First-principles data

α-Ti, +2.25% uniaxial strain along [0001], other dimensions held / EAM (force field) / softest optical mode frequency at q = 0 (negative if unstable): 141.3 cm⁻¹
Sn2AsF [Pmn21], at 0.5 GPa / LDA / atomic volume: 23.2 Å^3/atom
KLiTe [P4/nmm] / PBEsol / atomic volume: 29.1 Å^3/atom [experiment: volume 30.12 Å³/atom (diffraction)]
Cl2Mg [C2/m], on the lattice of CoCl2 / vdW-DF-cx / computed band gap Eg: 5.82 eV [experiment: unstrained Cl2Mg (R-3m): band gap 9.2 eV]
HgPb4Pd [I422], -1% uniaxial strain along [001] / PET-OMat-S (machine-learned potential) / energy relative to the unstrained structure: 0.736 meV per atom / stress along the uniaxial loading direction (positive for tension): -0.867 GPa
AsNb4P3 [C2], -2% biaxial strain in the (001) plane / PET-OMat-S (machine-learned potential) / atomic volume: 16.1 Å^3/atom
MoReSe4 [P-6m2] / r2SCAN+D3(BJ) / electronic density of states near the Fermi level (within about 0.2 eV): 0.603 states/eV per atom
MnN2Si [Pna21], +1% biaxial strain in the (010) plane, other dimensions held / r2SCAN / nearest-neighbor distance averaged over all atoms: 1.838 Å / shortest N–neighbor distance in the first coordination shell: 1.743 Å / d_max from N to its first coordination shell: 1.758 Å